Calculated properties

Crystal, Symmetry, System, experiment, Theory, Mean atomic volume [Å^3/atom]
MgZn5O6, Cm, -, -, vdW-DF-cx, 12
Ta2NbWC4, R3m, -, -, GGA-PBEsol, 11
PtPd5Si3, Amm2, -, -, GGA-PBE, 15
Rb4Au7Sn2, R-3m, +0.75% [0001] uniaxial strain, unstrained Rb4Au7Sn2 (R-3m): volume 29.88 Å³/atom (diffraction), GGA-PBEsol, 30
Bi2Te3, R-3m, -, volume 33.87 Å³/atom (diffraction), PET-OMAD-S+D3(BJ) (machine-learned potential), 32
Mg3As2, Pn-3m, -, volume 22.70 Å³/atom (diffraction), r²SCAN, 23
Sr3V2O5Br2, I4/mmm, -, -, GGA-PBEsol, 16
PbAl2S4, Cccm, under biaxial strain of +1% in the (001) plane, -, PET-OMat-S (machine-learned potential), 24
In2AlAs3, P3m1, -, -, GGA-PBEsol, 26
InGa3AlP5, R3m, -, -, r²SCAN, 21
Hf4Zr3Sn, Pmm2, -1.5% [010] uniaxial strain, -, GGA-PBEsol, 22
Al3NiN, Pm-3m, -, -, SevenNet-l3i5 (machine-learned potential), 12
α-quartz SiO2, P3121, +2.25% biaxial strain in the (0001) plane, unstrained SiO2 (P3221): volume 12.56 Å³/atom (diffraction), LDA, 12
CoNiTe2, P-3m1, -, -, GGA-PBE, 18
V2MoS6, P4_2/mnm, at a pressure of 15 GPa, -, GGA-PBEsol, 16
Ba2CaTi3O9, P-3m1, -, -, rigid-ion Morse (force field), 12